Simulation summary

[HSEsol] PbFeO(BO₃) [Pnma, #62]: length of lattice vector a = 7.119 Å, b-axis lattice constant = 5.941 Å, lattice constant c = 8.189 Å; vs observed: a = 7.009, b = 5.941, c = 8.334 Å (293 K, diffraction, on the paper's own axes)